DFT results

V3Al3N8 (P-6), fixed Ga3V3N8 cell by LDA => average DOS within approximately ±0.4 eV of the Fermi level 0.173 states/eV per atom
Pb2Ni2Pr (P4/nmm) by PBE => cell parameter a 4.605 Å, length of lattice vector c 10.28 Å
Mn3CuO2F6 (P21/c) by r2SCAN => magnetization M 1.15 Bohr magnetons per atom
GeTi3O8 (Pmmm) by PBE => mh* (harmonic average over directions) 2.183 m_e
YScO3 (R3c), -2.25% axial strain in the [0001] direction by r2SCAN => average volume per atom 12.7 Å^3/atom
ordered AlP0.5Sb0.5 (R3m), under 0.5 GPa by PBE => average volume per atom 25.0 Å^3/atom
PdNi (P-6m2) by LAK => magnetization M 0.60 Bohr magnetons per atom
NaNbO3 (R3c), +1.5% uniaxial strain along [0001], other dimensions held by PBE => mean nearest-neighbour (NN) spacing 2.002 Å, minimum distance from O to its nearest neighbors 1.887 Å, maximum first-shell bond length around oxygen 1.887 Å
Li4RbCsBr6 (C2/m) by PET-OMAD-S (machine-learned potential) (remark: without LO-TO splitting) => highest Γ-point phonon frequency 325 cm-1
TaCrTiC (P-3m1), at 15 GPa by r2SCAN => average volume per atom 12.4 Å^3/atom
Al5Ru3Mo3 (Cm), (001) plane strained biaxially by -2.4% by PBEsol => average DOS within approximately ±0.4 eV of the Fermi level 0.700 states/eV per atom, strain energy 14.13 meV per atom, average in-plane stress (tensile positive) -6.761 GPa
Al4TeSe2S (P3m1) by MACE-MPA-0+D3(BJ) (machine-learned potential) => bulk modulus B0 28 GPa
ReNaO4 (I41/a), (001) plane strained biaxially by +3.6% by WC => average volume per atom 14.3 Å^3/atom
GaAlBN3 (P3m1), at 8 GPa by HSE06@PBE => theoretical bandgap energy 4.15 eV
Mn2Ti (P63/mmc), (0001) plane strained biaxially by +2% by PET-OMat-S (machine-learned potential) => average volume per atom 12.9 Å^3/atom [expt.: unstrained Mn2Ti (P63/mmc): volume = 13.38 Å³/atom (diffraction)]
V3K3C2O12 (P31m) by PBE+U => maximum local spin moment 0.820 Bohr magnetons